Simulation summary

Calculations on CsCr2As2 in I4/mmm with r²SCAN (remark: the magnetic order is undecided) yield a magnetic moment of 1.40 μB/atom.

With r²SCAN, we obtain for Sc2TeO6 in P42/mnm a magnetic moment of 0.00 μB/atom.

Calculations on Mg3Fe2H14 in P-4m2 with r²SCAN yield a magnetic moment of 0.00 μB/atom.

Calculations on Mg2Ir5AlB2 in P4/mbm with r²SCAN yield a magnetic moment of 0.00 μB/atom.

With optB86b-vdW, we obtain for TeBr in C2/m a magnetic moment of 0.00 μB/atom.

Calculations on NiAs-type ScTe with r²SCAN yield a magnetic moment of 0.00 μB/atom.

With r²SCAN, we obtain for Mn2SiO4 in I-42m a magnetic moment of 0.00 μB/atom.

With r²SCAN, we obtain for cobaltite (CoAsS) a magnetic moment of 0.00 μB/atom.

Calculations on Mg2MnZn in F-43m with r²SCAN yield a magnetic moment of 0.99 μB/atom.

With r²SCAN, we obtain for RbPd3TlPb4 in P6/mmm a magnetic moment of 0.00 μB/atom.

In experiments on MnFeB2 (alloy, Pnma), the saturation moment per atom is 0.6816 μB (magnetometry). Calculations on MnFeB2 in Pmc21 with GGA-PBE yield a magnetic moment of 0.80 μB/atom.

With PBE0, we obtain for CsBiF6 in P3m1 a magnetic moment of 0.00 μB/atom.

Calculations on CaCu2TeBr2 in C2/m with HSEsol yield a magnetic moment of 0.00 μB/atom.

With r²SCAN, we obtain for KNaPd in P63/mmc a magnetic moment of 0.00 μB/atom.

With r²SCAN, we obtain for NaMnF4 in C2/m (remark: the magnetic order is undecided) a magnetic moment of 0.67 μB/atom.

Calculations on CsCl-type TlI in Pm-3m with HSE06+D3 yield a magnetic moment of 0.00 μB/atom.